First-principles data

CuBiW2O8 in P1, -1% biaxial strain in the (001) plane | HSE06 | calculated band gap: 2.27 eV; vs measured: unstrained CuBiW2O8 (P1): band gap = 1.8 eV (powder, UV-visible absorption)
ordered Cd0.5Zn0.5In2O4 in R3m, +1.6% biaxial strain parallel to (0001), zero out-of-plane strain | M08-SO | calculated band gap: 4.63 eV
HfAlC2 in P4/mmm, +2.4% uniaxial deformation along [001], cell otherwise fixed | PBEsol | calculated band gap: 0.00 eV
LuInS2 in P6_3/mmc | LC-ωPBE | calculated band gap: 5.15 eV
AlBNP in Pmc21 | LAK | calculated band gap: 1.54 eV
Cd3PBrI2 in Pm, uniaxial strain ε = -1.5% along [010] | r²SCAN+rVV10 | calculated band gap: 1.56 eV
B2Al2N3As in Pmm2 | LDA | calculated band gap: 0.00 eV
NaAgCdGeO4 in I-4, with the lattice vectors of NaAgCdPbO4 | GW (G₀W₀@r²SCAN) | calculated band gap: 2.00 eV
SrLu2S2H4 in I4/mmm, uniaxial strain ε = -0.5% along [100] | HLE17 | calculated band gap: 1.66 eV
Mg2Hg4Te3Se3 in P1 | HSE06 | calculated band gap: 0.84 eV
BaIn2O4 in Fd-3m | PBEsol | calculated band gap: 1.63 eV; vs measured: BaIn2O4 (monoclinic, P21/c): band gap = 2.8 eV (powder, diffuse reflectance)
V2RhSi2 in P4/mbm | optB88-vdW | calculated band gap: 0.00 eV
Cd3AlGa2Sb3Te3 in Cm | HSE06 | calculated band gap: 0.94 eV
VRh in Pmma | PBEsol | calculated band gap: 0.00 eV
AuGaTe2 in P1, +1% biaxial strain parallel to (001), zero out-of-plane strain | M08-SO | calculated band gap: 2.63 eV
ordered MgSe0.2Te0.8 in I-4m2 | TASK | calculated band gap: 4.24 eV
LiAlSiSe4 in I-4 | HSE12 | calculated band gap: 3.98 eV
YScIn2N4 in P4mm, +2% biaxial strain parallel to (001), zero out-of-plane strain | HSE06 | calculated band gap: 1.61 eV
Ru2Al3 in I4/mmm, +2.25% shear strain between [100] and [001] | PBEsol | calculated band gap: 0.00 eV
HfSe3 in P2_1/m, uniaxial strain ε = +1.5% along [010] | HISS | calculated band gap: 1.37 eV; vs measured: unstrained HfSe3 (ZrSe3 type, P21/m): optical gap = 1.02 eV (diffuse reflectance spectroscopy)
Zn6ZrO8 in Fm-3m | B1WC | calculated band gap: 2.64 eV
ordered Hf0.25Ti0.75S2 in R-3m | HSE06 | calculated band gap: 0.44 eV
double perovskite Ba2ScNbO6 in Fm-3m | MN15 | calculated band gap: 6.05 eV
Nb2Mo3 in R-3m, external pressure of 6 GPa | HSEsol | calculated band gap: 0.00 eV